Computed values

Compound & Symmetry & Case & Method & Remark & E$_{form}$ [eV/atom] & experimental value \\
\hline
Th$_2$Al$_5$Pt & Amm2 & - & r2SCAN & - & -0.64 & - \\
La$_2$Ni$_2$Ga$_3$Al & Cmmm & - & MACE-MPA-0 (machine-learned potential) & - & -0.64 & - \\
ordered Ta$_{0.5}$Nb$_{0.5}$Ru & P4/mmm & - & PET-MAD-S 1.6 (machine-learned potential) & - & -0.32 & - \\
ordered W$_{0.5}$Mo$_{0.5}$Te$_2$ & Pmmn & isolated sheet, 1 monolayer & LDA & doubtful: it includes the strain energy of another functional's geometry & -0.13 & - \\
FeSe & P4/nmm & - & PET-OMat-S (machine-learned potential) & doubtful: it includes the strain energy of another functional's geometry & -0.27 & formation enthalpy = -69 kJ/mol, or -0.358 eV/atom (298 K) \\
Ti$_3$Ta$_2$Ru$_5$ & P2/m & - & AM05+SOC & doubtful: it includes the strain energy of another functional's geometry & -0.55 & - \\
orthorhombic platinum monosilicide & - & - & RPBE & doubtful: it includes the strain energy of another functional's geometry & -0.62 & formation enthalpy = -120 kJ/mol (298.15 K) \\
ordered Ge$_{0.7}$Sn$_{0.1}$Si$_{0.2}$ & Imm2 & - & PW91 & doubtful: it includes the strain energy of another functional's geometry & 0.06 & - \\